Computed values

Mn2AlB2 MAB phase (Cmmm), Co substituting for Mn, 1 in 10 by DFT-PBEsol -> cell length a 2.878 Å, cell parameter along the b axis 11.00 Å, c 2.791 Å, mean dopant-site bond length (CN = 6) 2.131 Å, relative variation of the volume per atom 0.109 %
Ga$_5$As$_4$Sb (11$\bar{2}$0) (#160), 4.1 Å thick by DFT-PBEsol -> electron affinity 3.78 eV
CrMn$_2$O$_6$, ultrathin sheet by WC -> magnetization M 0.89 μ_B/atom
Mg$_4$SnSi$_3$N$_8$ (#5), germanium atom occupying a silicon lattice site (site 2 of 2), 1 out of 6 by DFT-PBE -> cell length a 6.652 Å, cell parameter along the b axis 8.507 Å, c 6.658 Å, mean dopant-site bond length (CN = 4) 1.903 Å, relative variation of the volume per atom 1.380 %
D0c Pt$_3$Al, neutral aluminum vacancy, Pt-rich environment, 32 atoms per supercell by PET-OMAD-S (machine-learned potential) (remark: doubtful) -> energy of formation 0.88 eV
VSeTe (#164), ultrathin sheet, 3L by DFT (LDA) (remark: doubtful) -> electronic density of states near the Fermi level (within about 0.2 eV) 0.404 states/eV per atom, spin polarisation of the electronic states near the Fermi level -20.82 %
CuBrI (P-4m2) by DFT-PBE (remark: doubtful) -> electronic density of states near the Fermi level (within about 0.4 eV) 0.948 states/eV per atom
YScAl$_2$Ga$_2$N$_6$ (#25) by DFT-PBE -> electron effective mass 0.34 m_e
Mo4IrPt3 (Pmm2), Ta substituting for Mo (site 4 of 4), 25% Ta by TPSS (remark: doubtful: the average over energy may be far from the value at the Fermi level itself, and can even change the other way) -> electronic density of states near the Fermi level (within about 0.4 eV) 0.625 states/eV per atom
Ga$_5$P$_2$As$_3$ (#8), neutral arsenic vacancy (site 1 of 2), 30-atom supercell by DFT-r2SCAN -> mean outward relaxation of the nearest neighbours around the defect -0.198 Å, displacement d$_{max}$ of the most displaced host atom 0.531 Å
Al4AsP3 (Pm) by DFT-PBE -> H$_V$ (empirical estimate) 6.176 GPa, speed of sound (longitudinal, polycrystalline) 6.961 km s⁻¹, transverse elastic wave velocity in the polycrystal 3.986 km s⁻¹, θ$_D$ from elastic constants 468.9 K
Ge2SSe, In substituting for Ge (next to 2 S and 1 Se) in a sheet, 1 in 16 by DFT-PBEsol -> calculated widest gap in the density of states around E$_F$ 0.722 eV, calculated E$_{gap}$ (HOMO-LUMO) 0.000 eV
MgCdZn2O4 (P3m1), neutral Zn vacancy (site 4 of 4), 48-atom cell by DFT-PBE -> mean outward relaxation of the nearest neighbours around the defect 0.379 Å, displacement d$_{max}$ of the most displaced host atom 0.422 Å
Cu$_2$Al$_3$ (010) (#12), 13.1 Å thick by DFT-r2SCAN -> E$_{vac}$ − E$_F$ 4.17 eV
PtCu4 (R-3m) by MEAM (force field) (remark: without LO-TO splitting) -> ω$_{max}$(Γ) 210 cm-1
cadmium chloride (#166) by DFT (LDA) -> calculated E$_g$^dir 3.574 eV [expt.: band gap 6.4 eV (single crystal, near-normal-incidence reflectance)]